## Bi1 O1 Pd1 (space group #129)
the learned potential PET-MAD, at its own relaxed structure and not DFT's results
volume in a learned potential, at its own relaxed structure: 17.69 Å³ per atom
formation energy in a learned potential, at its own relaxed structures: -0.562 eV per atom
energy above rivals in a learned potential, at its own relaxed structures: 262 meV per atom

## N2 Ti1 Zr1 (space group #166)
PBEsol, quasi-harmonic to first order results
mean linear thermal expansion at 300 K by PBEsol: 7.2 10⁻⁶/K
mean linear thermal expansion from 300 to 1000 K by PBEsol: 8.6 10⁻⁶/K
mean Grüneisen parameter at 300 K by PBEsol: 1.90

## Au3 O8 Rb7 W2 (space group #164)
r2SCAN+rVV10 results
magnetic moment: 0.0 μB per atom

## LuRhO$_{3}$ perovskite, temperature: 300
Boltzmann equation in r2SCAN results
mean width of the phonons, as a share of their frequency, at 300 K by the Boltzmann equation in r2SCAN: 14.3 %

## B6 Ba1 (space group #221)
r2SCAN meta-GGA results
plasmonic quality −ε1/ε2 at 633 nm: 0.00
reflectance at 633 nm: 32 %
transmittance of daylight through a film 10 nm thick: 55 %
contrast of the reflectance between polarisations at 633 nm: 0 points

## Pr3Pt2 (space group R-3)
r2SCAN+rVV10 results
density: 10.11 g/cm³
energy above competing phases: 9 meV/atom
states at Fermi level: 0.92 per eV per atom

## RbLiCrO4 (space group P31c)
r2SCAN meta-GGA results
volume: 16 Å³ per atom
experimental value: RbLiCrO4 (P63): volume = 16.92 Å³/atom (diffraction)

## LuGaSiO5 (space group Pbam)
r2SCAN, averaged at 300 K results
mean hole mass: 2.66 mₑ

## PbBi12O20 (space group I23)
r2SCAN, averaged at 300 K results
mean hole mass: 1.31 mₑ

## MgIBr (space group P3m1), temperature: 300, carriers: holes, doping: 19
AMSET in r2SCAN with spin-orbit coupling results
mobility of holes at 300 K by AMSET: 16 cm²/(V s)
Seebeck coefficient with 10¹⁹ holes per cm³ at 300 K by AMSET: 335 μV/K

## YTh5C4 (space group P-3m1), no spin
r2SCAN meta-GGA results
density: 9.35 g/cm³
cohesive energy: 6.74 eV/atom
states at Fermi level: 0.843 per eV per atom

## Ca2SiO4 (space group Pna21)
r2SCAN meta-GGA results
electronic permittivity: 2.98
lowest optical vibration: 80 cm⁻¹
highest vibration at Γ, with the longitudinal shift: 1009 cm⁻¹
polar coupling factor 1/ε∞ − 1/ε0: 0.244

## Ca1 H8 Os1 (space group #89)
r2SCAN meta-GGA results
volume: 9 Å³ per atom

## Cl6 Li2 Te1 (space group #162)
vdW-DF-cx results
theoretical band gap: 2.8 eV

## Rb$_{2}$C$_{6}$H (space group #164)
r2SCAN+rVV10, from the optical spectrum results
plasma energy of the free electrons: 3.88 eV

## Ag1 Bi1 Cd1 Se3 (space group #156)
HSE06 hybrid DFT results
theoretical least direct gap: 0.93 eV

## I (space group #63)
r2SCAN+rVV10, for the best-conducting or the mean polarisation results
energy of the lowest plasmon for the best-conducting or the mean polarisation: 5.19 eV

## Hf1 Mo1 Si1 (space group #216)
r2SCAN meta-GGA results
width of the hyperbolic range of photon energy: 0.00 eV
chroma C*: 23
lightness L*: 89
redness a*: -8
yellowness b*: 22
least plasma energy over polarisations: 2.82 eV

## Cu3 Li1 S8 (space group #12)
r2SCAN meta-GGA results
least plasma energy over polarisations: 2.74 eV
share of sunlight that a flat surface absorbs: 47 %
plasmonic quality −ε1/ε2 at 633 nm: 0.88
reflectance at 633 nm: 44 %
transmittance of daylight through a film 10 nm thick: 86 %
contrast of the reflectance between polarisations at 633 nm: 47 points

## Ac1 Bi1 F6 (space group #200)
r2SCAN meta-GGA results
magnetic moment: 0.0 μB per atom

## O4 Rb2 W1 (space group #227)
DD-r2SCANH with spin-orbit coupling results
theoretical band gap: 8.3 eV

## Br1 N1 Na2 O3 (space group #62)
r2SCAN+rVV10 results
density: 2.77 g/cm³
energy above competing phases: 20 meV/atom
cohesive energy: 3.69 eV/atom

## Au4 Si1 (space group #121)
r2SCAN meta-GGA results
density: 15.03 g/cm³
energy above competing phases: -15 meV/atom
cohesive energy: 3.69 eV/atom
states at Fermi level: 0.098 per eV per atom

## Zn2SeS (space group P-4m2)
r2SCAN, of the electrons alone results
refractive index: 2.430
birefringence: 0.000